Simulation summary

Formula	Symmetry	Case	experiment	Theory	Remark	Result
monoclinic Ni₃Sn₂In₂	C2/m	-	-	PET-OMat-S (machine-learned potential)	-	min. optical phonon freq. at Γ (imag. as negative) 82.01 1/cm
monoclinic PtPd₂NiSi₄	Pm	(010) plane strained biaxially by +2%	-	SevenNet-0 (machine-learned potential)	-	strain energy per atom 2.718 meV per atom; mean in-plane stress σ∥ (positive = tensile) 1.613 GPa
monoclinic SrZn₂N₂	P2/m	under uniaxial strain of -0.8% in the [100] direction	unstrained SrZn2N2 (P-3m1): band gap 1.6 eV (powder)	DFT (PBEsol)	-	calculated band gap Eg 0.00 eV
wurtzite magnesium telluride	P6₃mc	(0001) plane strained biaxially by -3%	-	DFT (LDA)	-	strain energy per atom 12.03 meV per atom; mean in-plane stress σ∥ (positive = tensile) -1.999 GPa
tetragonal Fe₂PdNi	P4/mmm	-	-	EAM (force field)	doubtful: it relaxed to a cell whose proportions differ from the given one's by over 8%	G_Hill 47.16 GPa; Young's modulus (Voigt–Reuss–Hill average) 128.2 GPa; elastic constant C11 178.4 GPa; elastic constant C12 144.5 GPa; elastic constant C13 142.2 GPa; elastic constant C33 158.9 GPa
tetragonal GaBP₂	P4̄m2	at a pressure of 15 GPa	-	SCAN	-	mean atomic volume 14.0 Å3/atom
La3FeO6	P3m1	-	-	DFT (PBE)	-	maximum local spin moment 3.858 Bohr magnetons
rhombohedral Ag₃PS₃	R3c	-	-	MS2	-	electron effective mass 0.45 mₑ